DFT results

Crystal, Space group, System, experiment, Method, Calculated band gap [eV]
trigonal Al₃WTi₂, "P3̄m1, #164", -, -, TPSS, 0.0
orthorhombic Zn₅SeTe₄, "Imm2, #44", -, -, r²SCAN0, 3.0
Ba2AgCuAs2, P-6m2, -, -, rev-vdW-DF2, 0.0
Al4AsSb3, P-4m2, "+2% uniaxial strain along [100], other dimensions held", -, RS-DDH, 1.3
orthorhombic Pd₂ZrHf, "Pmmm, #47", cell parameters taken from HfZrAu₂, -, HISS, 0.0
β-dialuminium titanium pentaoxide, "Cmcm, #63", -, -, PBEsol+DMFT, 4.3
tetragonal SrCsH₂F, "P4/mmm, #123", external pressure of 1.5 GPa, -, DFT-PBEsol, 2.3
rhombohedral Zn₃MgO₄, "R3̄m, #166", -, "Mg0.25Zn0.75O (alloy, wurtzite, P63mc): band gap 3.8 eV (film, 300 K, optical absorption)", DFT-HSE06, 3.4
B19 AuTi, "Pmma, #51", biaxially strained by +1% in the (001) plane, -, DFT-r2SCAN, 0.0
trigonal AlB₂P₃, "P3m1, #156", -, -, GW (G0W0 from r²SCAN), 1.1
hexagonal Ta₄C₂PS, "P6̄m2, #187", -, -, optB88-vdW, 0.0
tetragonal AuCuCs₂I₆, "I4/mmm, #139", -, -, DFT-HSE06, 1.6
cubic AlMgIrTi, "F4̄3m, #216", -, -, PBEsol+DMFT, 0.9
tetragonal Sn₂RuIrCa, "I4̄m2, #119", -, -, HISS+SOC, 0.0
trigonal Zn₃MgSe₃Te, "P3m1, #156", biaxially strained by +0.5% in the (112̄0) plane, -, DFT-PBEsol, 0.5
orthorhombic Pd₈CuCo, "Cmmm, #65", external pressure of 9 GPa, -, PBEsol+DMFT, 0.0